First-principles data

2H-silicon carbide, +1% uniaxial strain along [0001]
functional: DFT (PBE)
volume: 10.6 Å³ per atom
lab value: unstrained SiC (P63mc): volume 10.34 Å³/atom (diffraction)

gray tin (tin)
functional: PET-OMat-S (machine-learned potential)
volume: 36.8 Å³ per atom
lab value: volume 34.19 Å³/atom (diffraction)

TiWAlC (P-6m2), P-6m2 order with 33% unlike pairs
functional: DFT (PBE)
volume: 13.5 Å³ per atom

AlSb (F-43m)
functional: DFT (PBEsol)
volume: 29.2 Å³ per atom
lab value: volume 28.86 Å³/atom (diffraction)

W2MoCrN4 (P-3m1), -0.75% uniaxial strain along [11-20]
functional: DFT (PBEsol)
remark: doubtful
volume: 9.4 Å³ per atom

InAlO3 (P6_3/mmc), -1% uniaxial strain along [0001]
functional: DFT (PBEsol)
volume: 10.9 Å³ per atom

Ce3ZrO8 (C2/m)
functional: SevenNet-l3i5 (machine-learned potential)
volume: 13.0 Å³ per atom

4H-Cu (P63/mmc)
functional: SevenNet-0 (machine-learned potential)
volume: 11.8 Å³ per atom
lab value: Cu (Fm-3m): volume 11.83 Å³/atom (diffraction)

Ta4NbC5 (R-3m), -2% uniaxial strain along [0001]
functional: DFT (PBE)
volume: 11.1 Å³ per atom

SnCuO2 (P4mm)
functional: DFT (LDA)
volume: 14.6 Å³ per atom

Mg2ScPO2 (I4/mmm), at 4 GPa
functional: DFT (r2SCAN)
volume: 13.1 Å³ per atom

cubic K2ReBr6 (Fm-3m)
functional: MACE-MPA-0 (machine-learned potential)
remark: not the ground state
volume: 34.2 Å³ per atom
lab value: volume 31.65 Å³/atom (diffraction)

HfZrCN (P4/mmm), at 1.5 GPa
functional: DFT (PBE)
volume: 12.3 Å³ per atom

Zn3SSe2 (Cmcm)
functional: MACE-MPA-0 (machine-learned potential)
volume: 30.1 Å³ per atom

titanium aluminide (P4/nmm)
functional: DFT (PBEsol)
volume: 16.1 Å³ per atom

Al2InGaO6 (P-6m2)
functional: SevenNet-0 (machine-learned potential)
volume: 11.2 Å³ per atom